{"formula": "Mn22GaB6", "sg": "F-43m", "case": "(110) surface", "xc": "r²SCAN", "surface energy [J/m2]": 2.04}
{"formula": "CeVO4", "sg": "P2_1/c", "xc": "r²SCAN", "volume [Å³/atom]": 11.9, "experiment": "volume 13.61 Å³/atom (diffraction)"}
{"formula": "Mn3Si", "sg": "Pm-3n", "xc": "OFR2", "volume [Å³/atom]": 10.9, "experiment": "Mn3Si (Fm-3m): volume 11.67 Å³/atom (diffraction)"}
{"formula": "Ni6Ir", "sg": "C2/m", "xc": "r²SCAN", "density [g/cm³]": 11.56, "energy above competing phases [meV/atom]": 7, "cohesive energy [eV/atom]": 5.00, "states at Fermi level [per eV per atom]": 0.96}